Calculated properties

compound  space group  case  method  volume per atom [Å³/atom]  measured
Ti2InAl  P4/mmm  +0.8% biaxial strain in the (100) plane  LDA  16.7  -
delta′-Ti2N  I41/amd, No. 141  (110) biaxial strain, ε = +1.5%  PET-OMAD-S (machine-learned potential)  12.6  unstrained Ti2N (I41/amd): volume 12.58 Å³/atom (diffraction)
PtSn4-type IrSn4  -  -  PET-OMat-S (machine-learned potential)  23.7  IrSn4 (I41/acd): volume 22.66 Å³/atom (diffraction)
BaSb3  P21/c, No. 14  at 8 GPa  r2SCAN  28.8  -